chalcopyrite GeP2Zn (I-42d, no. 122) | GLLB-SC | computed band gap 1.93 eV; vs expt.: band gap 2.2 eV (chalcopyrite, 0 K, direct)
hexagonal close-packed Os, substitutional Ru impurity, on 1 of 36 sublattice sites | MACE-MPA-0 (machine-learned potential) | substitution energy E_sub -0.02 eV
beta-Sn3N4 (P63/m), (0001) surface, 6.9 Å film | DFT-PBEsol | ionization potential (IP) 5.28 eV; vs expt.: Sn3N4 (Fd-3m): ionisation energy 5.9 eV (film)
S5TeW3, two-dimensional structure | DFT-PBEsol | average nearest-neighbor distance ⟨d_NN⟩ 2.433 angstrom | thickness t measured between outermost atomic centres 3.518 angstrom | lattice constant a 5.528 angstrom | average distance d_avg from Te to the 3 nearest atoms 2.705 angstrom | average distance d_avg from S to the 3 nearest atoms 2.401 angstrom